- orthorhombic N2OTi2 in Cmc2_1, #36: DFT (LDA) mean electron effective mass 0.90 m_e
- NaBiS2 in I41/amd: HSE06+D3(BJ) computed smallest direct gap 1.326 eV; vs expt.: NaBiS2 (alloy, Fm-3m): band gap = 1.4 eV (nanostructure, optical absorption)
- Sr2PdO3 in Immm: DFT-PBE volume 16 Å³/atom; vs expt.: volume = 15.05 Å³/atom (diffraction)
- monoclinic NbO8Sc2Ta in P2, #3: DFT-HSE06 computed band gap 5.3 eV
- orthorhombic ordered Sn0.5Si0.5O2 in Cmmm, #65, at 6 GPa: DFT-r2SCAN lattice constant a 6.210 Å, lattice constant b 6.369 Å, lattice constant c 2.933 Å, density 6.035 g/cm³, mean distance to the nearest neighbour 1.821 Å, mean distance from the Sn site to its 6 nearest neighbours 2.021 Å
- monoclinic F11Hf2KNi in C2/m, #12: PBE+U lattice constant a 9.331 Å, lattice constant b 7.012 Å, lattice constant c 7.715 Å, β of the conventional cell 114.6 °
- monoclinic Al3GaO8Zn2 in Cm, #8: PBEsol+D3(BJ) (remark: doubtful) hole mass (harmonic mean over directions) 1.541 m_e
- monoclinic ordered W0.8Mo0.2N in Cm, #8, at 12 GPa: revPBE volume 10 Å³/atom